Lattice constant c: calculated and measured

GdRh5 (P6/mmm): measured: 4.306 Å (CaZn5 type, low-temperature form, X-ray diffraction) | calculated: PBEsol 4.266 Å
EuRh3Ge7 (R-3c): measured: 20.718 Å (single crystal, single-crystal X-ray diffraction) | calculated: PBE+U 21.01 Å
AgSbTe2 (P4/mmm): measured: 6.067 Å (293 K, diffraction) | calculated: r2SCAN 6.053 Å
Nb3S4 (P63/m): measured: 3.375 Å (hexagonal); 3.376 Å (hexagonal) | calculated: r2SCAN 3.395 Å; PBE 3.389 Å; PBEsol 3.341 Å
Ag5IO6 (R-3c): measured: 32.147 Å (diffraction) | calculated: PBE 32.9 Å; HSE06 32.44 Å; HSEsol 32.18 Å; r2SCAN 32.56 Å; vdW-DF2 33.5 Å; MS2 32.75 Å; LDA 32.27 Å; AM05 32.63 Å
Nb2SnC MAX phase: measured: 13.77 Å (hexagonal H-phase (Cr2AlC type, MAX phase), ceramic, powder X-ray diffraction); 13.802 Å | calculated: PBE0 13.7 Å; PBE 13.89 Å; HSE06+D3 13.57 Å; HSE06 13.71 Å; LDA 13.65 Å; r2SCAN 13.78 Å; PBEsol 13.75 Å; rVV10 13.96 Å
D8m W5Si3: measured: 4.93 Å (body-centered tetragonal, X-ray diffraction); 4.972 Å (W5Si3 type); 4.969 Å (tetragonal); 4.964 Å (W5Si3 type) | calculated: r2SCAN 4.935 Å; PBEsol 4.938 Å
SrMg2N2 (P-3m1): measured: 6.359 Å | calculated: PBE 6.397 Å; r2SCAN 6.348 Å; PBEsol 6.319 Å
UIr3B2 (P6/mmm): measured: 3.181 Å (diffraction) | calculated: PBEsol 3.136 Å
Bi2Te2Se (R-3m): measured: 29.669 Å (X-ray diffraction); 29.922 Å (powder X-ray diffraction); 29.86 Å (tetradymite type, hexagonal axes); 29.66 Å (kawazulite, X-ray diffraction) | calculated: PBE+D3(BJ) 29.73 Å
CaZnOS (P63mc): measured: 11.401 Å (hexagonal); 11.404 Å | calculated: PBE 11.48 Å; HSE06+D3 11.23 Å; LDA 11.07 Å; vdW-DF2 11.75 Å; PBE0 11.41 Å; r2SCANh 11.32 Å; rev-vdW-DF2 11.36 Å; r2SCAN 11.33 Å
Sm (P63/mmc): measured: 5.845 Å (β, hcp, phase stable above 734 C) | calculated: PBE 6.124 Å
pilsenite (Bi4Te3) (R-3m): measured: 41.94 Å (pilsenite, X-ray diffraction); 41.888 Å (rhombohedral natural superlattice of Bi2Te3 quintuple layers and Bi bilayers, hexagonal setting, quoted crystal structure determination) | calculated: PBEsol 41.46 Å; PBE 42.93 Å; r2SCAN 43.64 Å; r2SCAN+rVV10 42.73 Å; PBE+D3(BJ) 41.51 Å
Ni2Ge (P63/mmc): measured: 5.04 Å (NiAs type, composition may deviate from nominal); 5.056 Å (B8_1) | calculated: PBEsol 5.012 Å; PBE 5.095 Å; r2SCAN 5.035 Å
B82-Zr2Al (P63/mmc): measured: 5.928 Å (hexagonal); 5.928 Å (Ni2In type) | calculated: r2SCAN 5.936 Å; PBEsol 5.853 Å
Ti2In5 (P4/mbm): measured: 2.998 Å (single crystal, X-ray diffraction) | calculated: r2SCAN 2.988 Å; PBEsol 2.966 Å